compound & space group & theory & lattice constant a [Å] & lattice parameter b [Å] & c-axis lattice parameter [Å] & crystal density [g/cc] & average distance from each atom to its closest neighbor [Å] & smallest first-neighbour distance of sulfur [Å] & expt. \\
\hline
TaCuS$_3$ & #62 & DFT-PBEsol & 9.380 & 3.469 & 11.68 & 5.953 & 2.265 & 2.252 & a = 9.49, b = 3.53, c = 11.82 Å (diffraction, on the paper's own axes) \\